Computed values

| Compound | Space group | Case | Functional | Calculated direct band gap [eV] | experimental value |
|---|---|---|---|---|---|
| orthorhombic MgSiN2 | Pna21 | (010) surface, 9.7 Å film | PBE0@PBE | 5.195 | MgSiN2 (Pna21): smallest direct gap 6.35 eV (film, optical transmittance) |
| Hf$_{2}$ZrS$_{6}$ | No. 12 | atomically thin sheet, 2 monolayers | PBE+rVV10L | 1.168 | - |